Simulation summary

Within optB88-vdW, HfZr3STe7 (P3m1) (+1.6% biaxial strain in the (0001) plane) is found to have a mean density of states in a window of roughly ±0.4 eV centred on EF of 0.315 states/eV per atom. Within GGA-PBEsol, WMo2Co (R-3m) is found to have an atomic volume of 14 Å³/atom. Within PET-OMAD-S (machine-learned potential), Zr2WNb2C5 (R-3m) is found to have a lowest zone-center optical phonon frequency (negative if imaginary) of 51.84 cm^-1. Within HSE06, Pd5Ni (P-62m) is found to have a maximum local spin moment of 1.270 μ_B. Fe3CoPt2 (P2/m) (ε_biax = -3.6% in the (010) plane) was studied in PBEsol+DMFT, where its maximum long-time d-shell magnetic moment in the paramagnetic phase equals 2.336 μ_B and its max. instantaneous d moment equals 2.646 μ_B. NaNdO2 (R-3m) (3 GPa) was studied in optPBE-vdW (remark: doubtful: the cells may be in different spin or electronic states, so their differences needn't come from the stated change), where its maximum local spin moment equals 2.836 μ_B. Within GGA-PBEsol, PdNi3 (I4/mmm) is found to have a compression modulus of 219 GPa. Within HSE06, Hf4TiV (Amm2) is found to have a calculated E_gap of 0.0 eV. Within r²SCAN, rock-salt copper monoxide is found to have an elastic tensor component C44 of 57.55 GPa, a νH of 0.406, a polycrystalline longitudinal sound velocity of 6.019 km s⁻¹, an isotropic aggregate VS of 2.400 km s⁻¹ and a Debye temperature from elastic constants of 386.1 K. Experiment gives CuO (C2/c) a Poisson's ratio of 0.31 (polycrystal, measured elastic data extrapolated to full density) and a Debye temperature of 390 K (calorimetric, low-temperature heat capacity). Within GGA-PBEsol, Ba2Fe2O7 (Fd-3m) is found to have a formation energy from the elements of -1.6 eV per atom. TiCo2Al5 (I4/mmm) was studied in HSE06, where its mean density of states in a window of roughly ±0.2 eV centred on EF equals 0.265 states/eV per atom, its arithmetic mean of the Voigt and Reuss shear moduli equals 106.3 GPa, its E_Hill equals 255.0 GPa, its elastic tensor component C11 equals 270.1 GPa, its elastic tensor component C12 equals 92.12 GPa and its elastic tensor component C13 equals 80.39 GPa. Within GGA-PBEsol, LuSb2O4Cl (P4/mmm) is found to have a Debye temperature from elastic constants of 350.5 K. Within vdW-DF3-opt2, a two-dimensional crystal of Sn2SeTe is found to have an electron band mass of 0.11 m₀. Within PBEsol+DMFT, FeNi9Zn2 (P4/mmm) is found to have a maximum long-time d-shell magnetic moment in the paramagnetic phase of 2.374 μ_B and a max. instantaneous d moment of 2.652 μ_B. BeLi2SiTe4 (I-42m) was studied in MACE-MPA-0 (machine-learned potential), where its arithmetic mean of the Voigt and Reuss shear moduli equals 12.60 GPa, its E_Hill equals 33.23 GPa, its elastic tensor component C11 equals 40.77 GPa, its elastic tensor component C12 equals 28.02 GPa, its elastic tensor component C13 equals 22.23 GPa and its elastic tensor component C33 equals 48.27 GPa. YZnSn (P63/mmc) (-0.5% biaxial strain in the (0001) plane) was studied in r2SCAN+D3(BJ), where its atomic volume equals 22 Å³/atom.